DFT (PBEsol) predicts that UCoP$_{2}$ (space group I4/mmm) has a cell volume per atom of 15.0 A^3/atom. rVV10 gives C$_{5}$H$_{8}$NO$_{3}$PS (space group P2$_{1}$/c) (remark: doubtful) an electron effective mass of 7.69 mₑ. DFT (PBEsol) predicts that Os4FeGa5 (space group P4/mmm) (+1.6% biaxial strain in the (110) plane, other dimensions held) has a near-Fermi-level density of states (DOS, window half-width ≈ 0.2 eV) of 0.884 states/eV per atom, a spin polarization near E$_{F}$ of -19.82 %, a largest local spin magnetic moment μ$_{spin}$ of 1.532 μB and a ⟨σ$_{∥}$⟩ (tension positive) of 7.627 GPa. DFT (PBEsol) predicts that LaTiNi$_{2}$Ge$_{2}$ (space group P$\bar{3}$m1) ((0001) in-plane biaxial strain of +3%) has a near-Fermi-level density of states (DOS, window half-width ≈ 0.2 eV) of 0.710 states/eV per atom, an E(ε) − E(0) of 23.95 meV per atom and a ⟨σ$_{∥}$⟩ (tension positive) of 7.564 GPa. PET-OMat-S+D3(BJ) (machine-learned potential) predicts that Sr3Mg2Ag2As4 (space group P-3m1) has a G$_{H}$ of 33.86 GPa, a Hill-averaged Young's modulus of 83.87 GPa, a C$_{11}$ of 115.5 GPa, a C$_{12}$ of 39.47 GPa, a C$_{13}$ of 31.43 GPa and a C$_{33}$ of 65.95 GPa. SG4 predicts that NbCr$_{4}$Mo$_{2}$ (space group R$\bar{3}$m) (at the lattice parameters of VCr$_{4}$Mo$_{2}$) has a near-Fermi-level density of states (DOS, window half-width ≈ 0.2 eV) of 0.613 states/eV per atom. Measurements on TiB2 (P6/mmm) find a volume of 8.55 Å³/atom (diffraction). HSE06 hybrid DFT gives AlB2-type TiB$_{2}$ (space group P6/mmm) a cell volume per atom of 8.4 A^3/atom. MACE-MPA-0 (machine-learned potential) gives UNi$_{4}$Al (space group F$\bar{4}$3m) ((001) in-plane biaxial strain of +3%) a cell volume per atom of 14.0 A^3/atom. TASK predicts that C$_{8}$H$_{6}$I$_{4}$ (space group P$\bar{1}$) has a hole eff. mass (directional harmonic avg.) of 1.258 mₑ. r2SCAN meta-GGA predicts that Nb$_{3}$Si$_{5}$C$_{8}$ (space group P3m1) ([1$\bar{1}$00] axis strained uniaxially by +2.4%) has a computed electronic band gap of 0.00 eV. HSE06 hybrid DFT gives TlAlPo2 (space group I4/mcm) (+1.5% biaxial strain in the (001) plane) a strain perpendicular to the (001) plane of -0.688 %. DFT (PBEsol) gives AgAlZr$_{2}$O$_{6}$ (space group Pmm2) (remark: doubtful) a hole eff. mass (directional harmonic avg.) of 3.015 mₑ. PET-OMat-S (machine-learned potential) gives Nb$_{5}$Mn$_{4}$Ru (space group P4/mmm) ((001) in-plane biaxial strain of +3%) an E(ε) − E(0) of 29.63 meV per atom and a ⟨σ$_{∥}$⟩ (tension positive) of 10.54 GPa. HSE06 hybrid DFT gives SrZrWO$_{6}$ (space group P312) a computed electronic band gap of 5.08 eV. r2SCAN meta-GGA predicts that Y$_{3}$Ir (space group Cmcm) (at the lattice parameters of Y$_{3}$Ni) (remark: doubtful: the average over energy may be far from the value at the Fermi level itself, and can even change the other way) has a near-Fermi-level density of states (DOS, window half-width ≈ 0.2 eV) of 1.195 states/eV per atom. r2SCAN+D3(BJ) gives Sc2Bi2Sb2Te9 (space group Cm) (at 1 GPa) an electron effective mass of 0.93 mₑ. DFT (PBEsol) predicts that Mg$_{2}$ZrTiO$_{6}$ (space group R3) ((11$\bar{2}$0) in-plane biaxial strain of -1.2%) has a cell volume per atom of 10.6 A^3/atom. vdW-DF2 predicts that WNbSi$_{4}$C$_{6}$ (space group P3m1) has a near-Fermi-level density of states (DOS, window half-width ≈ 0.4 eV) of 0.334 states/eV per atom. PET-MAD-S 1.6 (machine-learned potential) predicts that Ca$_{2}$AlGaN$_{2}$ (space group Pmma) has an E − E(P4mm ordering) of 11.00 meV per atom. r2SCAN meta-GGA predicts that CoAl6Ge2 (space group P-62m) (P-62m order with 42% unlike pairs) has a cell volume per atom of 16.3 A^3/atom. r2SCAN meta-GGA predicts that ScInGa$_{2}$S$_{6}$ (space group Imm2) has a hole eff. mass (directional harmonic avg.) of 0.382 mₑ. DFT (PBEsol) gives PbCd$_{2}$S$_{3}$ (space group C2/c) a cell volume per atom of 21.5 A^3/atom. HSE06 hybrid DFT gives CdHgZn$_{2}$Se$_{4}$ (space group Pm) a computed minimum direct energy gap of 1.275 eV. DFT (PBEsol) gives Fe2InSi (space group P4/mmm) (on the lattice of Fe2AlSi) a computed electronic band gap of 0.00 eV. SCAN+rVV10 gives stannite-type Cu$_{2}$ZnSiTe$_{4}$ a formation enthalpy of -0.16 eV atom⁻¹. DFT-LDA gives Mo$_{3}$NbCN$_{2}$ (space group Imm2) a near-Fermi-level density of states (DOS, window half-width ≈ 0.2 eV) of 0.518 states/eV per atom. r2SCAN meta-GGA gives Co$_{21}$NiPt$_{2}$ (space group Immm) (at a pressure of 3 GPa) a cell volume per atom of 11.1 A^3/atom. DFT-LDA gives InGa5BAs7 (space group R3m) (remark: doubtful: it includes the strain energy of another functional's geometry) a formation enthalpy of -0.16 eV atom⁻¹. HSE06 hybrid DFT gives gamma-PdCl$_{2}$ a computed electronic band gap of 2.09 eV. MACE-MPA-0 (machine-learned potential) predicts that Ta$_{6}$FeC$_{3}$S$_{6}$ (space group C2/m) has a formation enthalpy of -0.90 eV atom⁻¹. r2SCAN meta-GGA gives CaRhCoP$_{2}$ (space group I$\bar{4}$m2) a near-Fermi-level density of states (DOS, window half-width ≈ 0.2 eV) of 0.450 states/eV per atom, a spin polarization near E$_{F}$ of 26.79 % and a largest local spin magnetic moment μ$_{spin}$ of 0.973 μB. DFT (PBEsol) predicts that Ag$_{3}$NbS$_{2}$Se$_{2}$ (space group Cmm2) (remark: doubtful) has an electron effective mass of 1.21 mₑ.